Calculated properties

## LiScTi₂O₆ in R3
RPA@r²SCAN results
E_f: -3.2 eV per atom

## RbAuI₄O₁₂ in C2
DFT-LDA results
remark: doubtful: it includes the strain energy of another functional's geometry
E_f: -0.5 eV per atom

## SrPd₂SnP in I4mm
HSE results
remark: doubtful: it includes the strain energy of another functional's geometry
E_f: -0.9 eV per atom

## Ba₃LaAg₄ in R-3m
r²SCAN results
E_f: -0.2 eV per atom

## Zr₅Ta in P-62m
HSE results
remark: doubtful: it includes the strain energy of another functional's geometry
E_f: 0.1 eV per atom

## BaBi2Sc2S7 in R32
HSE results
E_f: -1.2 eV per atom

## RuVCoGa in F-43m
DFT-LDA results
E_f: -0.3 eV per atom

## CrPt₉Ag₂ in P4/mmm
MS1 results
remark: doubtful: it includes the strain energy of another functional's geometry
E_f: -0.1 eV per atom

## Y₃Au₂Cu₃ in P-62m
r²SCAN results
E_f: -0.5 eV per atom

## In₃GaBSb₅ in R3m
r²SCAN results
E_f: 0.0 eV per atom

## HfRh₆Sn in P4/mmm
HSE results
remark: doubtful: it includes the strain energy of another functional's geometry
E_f: -0.7 eV per atom

## TiCrP in P-62m
DFT-LDA results
remark: doubtful: it includes the strain energy of another functional's geometry
E_f: -1.1 eV per atom

## Zr₄MoN₄ in I4/m
GGA-PBEsol results
E_f: -1.6 eV per atom

## Fe3InCd2 in P4/mmm
r²SCAN results
E_f: 0.3 eV per atom

## Ta₃Zr₂CN₄ in P3m1
r²SCAN+SOC results
E_f: -1.2 eV per atom

## natrochalcite-type RbH₃Cu₂S₂O₁₀
SevenNet-0 (machine-learned potential) results
remark: not the ground state
E_f: -1.2 eV per atom

## Al2Ni in I4/mcm
SevenNet-0 (machine-learned potential) results
E_f: -0.5 eV per atom

## Nb₄ZnC₂As in P-6m2
BEEF-vdW results
E_f: -0.5 eV per atom

## Ti₂VPt in Ama2
MACE-MPA-0 (machine-learned potential) results
E_f: -0.6 eV per atom

## SnZr2Te3Se3 in P3m1
r²SCAN-L results
remark: doubtful: it includes the strain energy of another functional's geometry
E_f: -0.9 eV per atom

## Tl₅Br₄I in C2/m
OFR2 results
remark: doubtful: it includes the strain energy of another functional's geometry
E_f: -1.0 eV per atom

## ScSb in P2₁3
GGA-PBEsol results
E_f: -0.9 eV per atom
observed: ScSb (Fm-3m): formation enthalpy -224 kJ/mol (298 K, direct synthesis calorimetry)

## MgCd3S3Se in Fmm2
r²SCAN results
E_f: -0.9 eV per atom

## GaAl₄BP₆ in P3m1
HSE results
E_f: -0.5 eV per atom

## ScPt₂Al in Fm-3m
RPA@r²SCAN results
E_f: -1.1 eV per atom

## Hf2SiGe3 in C2
r²SCAN results
E_f: -0.4 eV per atom

## Cu₂Ga₂Sn in P-3m1
PET-OMat-S (machine-learned potential) results
E_f: 0.0 eV per atom

## LaCoPb in P4/nmm
r²SCAN results
remark: doubtful
E_f: -0.4 eV per atom

## Pb₃STe₂ in P-3m1
RPA@r²SCAN results
E_f: -0.5 eV per atom

## Ag₇Mg in Fmmm
GGA-PBEsol results
E_f: -0.1 eV per atom

## Hf₅Pt₃ in P-4m2
PET-MAD-S 1.6 (machine-learned potential) results
E_f: -0.7 eV per atom

## Cd2Zn3STe4 in R3m
GGA-PBEsol results
E_f: -0.4 eV per atom